First-principles data

## tetragonal NiAuMgZn (No. 123), (2+2) SL
PBE results
volume: 15.1 A^3/atom

## C15 CaAl2 (Fd-3m)
PBEsol results
volume: 20.9 A^3/atom
measured: volume = 21.49 Å³/atom (diffraction)

## AuPd2 (P-3m1)
PET-OMat-S (machine-learned potential) results
volume: 16.2 A^3/atom

## B1 hafnium nitride
SevenNet-l3i5 (machine-learned potential) results
volume: 11.7 A^3/atom
measured: volume = 11.53 Å³/atom (diffraction)

## Mo2S2TeSe (P3m1), 1 + 1 superlattice
PET-OMat-S+D3(BJ) (machine-learned potential) results
volume: 19.4 A^3/atom

## Li2Ag3Au3 (P-6m2), 1 + 1 superlattice
PBEsol results
volume: 15.9 A^3/atom

## wurtzite mercury sulfide
Stillinger-Weber (force field) results
volume: 25.1 A^3/atom
measured: HgS (F-43m): volume = 25.05 Å³/atom (diffraction)

## trigonal HfZrTi₂Nb₂N₆ (No. 156), (2+2) SL
PET-OMAD-S (machine-learned potential) results
volume: 10.5 A^3/atom

## TaMoS4 (Cm)
rVV10 results
volume: 19.1 A^3/atom

## trigonal HfMoCN (No. 156), (3+3) SL
PET-OMAD-S (machine-learned potential) results
volume: 11.1 A^3/atom

## monoclinic In₆P₅As (No. 8)
MACE-MPA-0+D3(BJ) (machine-learned potential) results
volume: 26.3 A^3/atom

## trigonal ordered Ge₀.₂₅Si₀.₇₅ (No. 156)
PBEsol results
volume: 20.6 A^3/atom

## rhombohedral Cs₂TlInCl₆ (No. 160), (2+2) SL
PET-OMAD-S (machine-learned potential) results
volume: 33.2 A^3/atom

## rhombohedral Li₂NbBiO₆ (No. 148), (1+1) SL
PBE results
volume: 11.6 A^3/atom

## orthorhombic TiRuRhCo (No. 47)
PBE results
volume: 13.4 A^3/atom

## tetragonal Ba₂ZrPbO₆ (No. 123), (2+2) SL
PBE results
volume: 15.7 A^3/atom

## trigonal HfTiSi₂C₄ (No. 156), (2+2) SL
MACE-MPA-0+D3(BJ) (machine-learned potential) results
volume: 12.3 A^3/atom

## tetragonal ordered MgTe₀.₅Se₀.₅ (No. 129), (2+2) SL
PBEsol results
volume: 23.5 A^3/atom

## monoclinic TaSnSe₂S₂ (No. 6), (1+1) SL
PBE+D3(BJ) results
volume: 23.1 A^3/atom

## Nb2AsP (Pmn21), 2 + 2 superlattice
PBEsol results
volume: 16.3 A^3/atom

## monoclinic YTaSiGe (No. 7), (2+2) SL
MACE-MPA-0 (machine-learned potential) results
volume: 18.6 A^3/atom

## orthorhombic Sc₂TaNbO₈ (No. 51), (2+2) SL
PBE results
volume: 12.2 A^3/atom

## In2MgZnSi2N6 (P1), 1 + 1 superlattice
PBEsol results
volume: 11.9 A^3/atom

## AlBNAs (P3m1)
PBEsol results
volume: 12.4 A^3/atom

## monoclinic ordered Sn₀.₅Ge₀.₅S (No. 8)
TPSS results
volume: 22.7 A^3/atom

## KNaTaNbO6 (R3), 2 + 2 superlattice
PBE results
volume: 12.9 A^3/atom

## Heusler Ni₂MnIn
PET-OMat-S (machine-learned potential) results
volume: 13.8 A^3/atom
measured: volume = 14.01 Å³/atom (diffraction)

## bcc Fe (Im-3m)
PBEsol results
volume: 10.8 A^3/atom
measured: volume = 11.84 Å³/atom (diffraction)

## rhombohedral CoNiSi₄ (No. 166)
MACE-MPA-0 (machine-learned potential) results
volume: 13.1 A^3/atom

## monoclinic ordered SnS₀.₂₅Se₀.₇₅ (No. 6)
LDA results
volume: 25.0 A^3/atom

## TaNbC2 (P-6m2)
PET-MAD-S 1.6 (machine-learned potential) results
volume: 11.7 A^3/atom

## orthorhombic Ni₄PtGeSi₂ (No. 25), (1+1) SL
PBE results
volume: 12.5 A^3/atom